Calculations on Mg6ZnO7 in R-3m with DFT-PBEsol yield a lowest Γ-point phonon frequency excluding acoustic modes (imaginary reported as negative) of 92.27 cm-1, a ⟨ε∞⟩ of 3.395, a polarization-averaged long-wavelength refractive index of 1.843 and an optical anisotropy Δn (ne − no) of -0.013.
With AM05, we obtain for intermetallic Fe₇Pt₈Co in No. 65 a total magnetic moment per atom of 1.56 μB/atom.
With rev-vdW-DF2, we obtain for ordered MoSe₀.₅Te₁.₅ in No. 156 (biaxial ε∥ = +1.2%, (0001) plane) a lattice strain Δd/d0 of the (0001) planes of -0.596 %.
With DFT-PBEsol, we obtain for HfZrV₂Si₂Ge₂ in No. 25 (-2.25% uniaxial deformation along [001]) an average volume per atom of 15.8 A^3/atom.
With DFT-PBE, we obtain for BaPbSn2O6 in P4/mmm a lowest Γ-point phonon frequency excluding acoustic modes (imaginary reported as negative) of -81.66 cm-1, a ⟨ε∞⟩ of 5.513 and a polarization-averaged long-wavelength refractive index of 2.348.
Measurements on unstrained Ca3SiO (Pnma) find a volume of 20.98 Å³/atom (diffraction). With PET-OMAD-S (machine-learned potential), we obtain for Ca₃SiO in No. 74 (biaxial ε∥ = -2%, (001) plane) an average volume per atom of 19.6 A^3/atom.
Calculations on tantalum phosphide (TaP) in No. 109 with DFT-r2SCAN yield an average volume per atom of 15.8 A^3/atom.
Calculations on titanium niobium molybdenum nitride (TiNbMoN₃) in No. 156 with rVV10 yield an average DOS within approximately ±0.2 eV of the Fermi level of 0.446 states/eV per atom.
Measurements on unstrained NaCO2 (P21/c) find a refractive index of 1.524 (at 589 nm, middle principal value). With DFT-PBEsol, we obtain for NaCO2 in P21/c (-1% uniaxial strain along [010]) a lowest Γ-point phonon frequency excluding acoustic modes (imaginary reported as negative) of 54.45 cm-1, a ⟨ε∞⟩ of 2.360 and a polarization-averaged long-wavelength refractive index of 1.536.
With PBE+D3(BJ), we obtain for gallium aluminum nitride (Ga₂AlN₃) in No. 8 (remark: doubtful: it includes the strain energy of another functional's geometry) an E − E(Imm2 ordering) of 2.897 meV atom⁻¹.
With DFT-PBEsol, we obtain for ScInGa2O6 in P-3m1 a theoretical Eg (direct) of 2.303 eV.
Calculations on magnesium cadmium zinc oxide (MgCdZn₂O₄) in No. 38 (+1.6% uniaxial deformation along [010]) with vdW-DF-cx yield an average volume per atom of 13.8 A^3/atom.